| Compound | Symmetry | Case | Method | Formation energy [eV/atom] | experiment |
|---|---|---|---|---|---|
| orthorhombic La$_{2}$CoO$_{4}$ | - | - | PBE0 | -2.94 | - |
| Nd$_{8}$Cr$_{7}$RhO$_{24}$ | P$\bar{1}$, no. 2 | - | r²SCAN+U | -3.06 | - |
| ScAsTe | P4/nmm, no. 129 | - | r²SCANh | -1.10 | - |
| Ca$_{2}$GaTaO$_{6}$ | P2$_{1}$/m, no. 11 | - | r2SCAN | -3.02 | - |
| Mg$_{2}$ZnO$_{3}$ | I4/mmm, no. 139 | - | r2SCAN | -2.51 | - |
| CaNb$_{2}$O$_{6}$ | Pbcn, no. 60 | - | r²SCAN+rVV10 | -3.17 | formation enthalpy -2675.2 kJ/mol (298 K) |
| CrTa$_{11}$N$_{12}$ | R32, no. 155 | spin-paired calculation | r2SCAN | -1.24 | - |
| 2H delafossite CuFeO$_{2}$ | - | - | r²SCAN+U | -1.27 | CuFeO2 (R-3m): formation enthalpy -512.9 kJ/mol (298 K, Kubaschewski's thermochemical tables) |
| Tl$_{5}$BiTe$_{4}$ | C2/m, no. 12 | - | r2SCAN | -0.32 | - |
| MgB$_{12}$ | Fm$\bar{3}$m, no. 225 | - | r2SCAN | -0.01 | MgB12 (phase not stated): formation enthalpy -221.8 kJ/mol (298 K) |
| Ag$_{18}$RuN$_{6}$Se$_{5}$O$_{18}$ | P3, no. 143 | - | r2SCAN | -0.10 | - |
| YAl | Cmcm | - | r2SCAN | -0.47 | - |
| Ag$_{2}$CdSiTeSe$_{3}$ | Cm, no. 8 | - | r²SCAN+rVV10 | -0.34 | - |
| In$_{2}$SiS | I$\bar{4}$2d, no. 122 | - | HSE06+D3 | -0.18 | - |
| AgZn$_{2}$InTe$_{4}$ | I$\bar{4}$, no. 82 | - | r2SCAN | -0.46 | - |
| Ca$_{3}$Au$_{2}$Bi$_{2}$ | Cmmm, no. 65 | - | r²SCAN+rVV10 | -0.86 | - |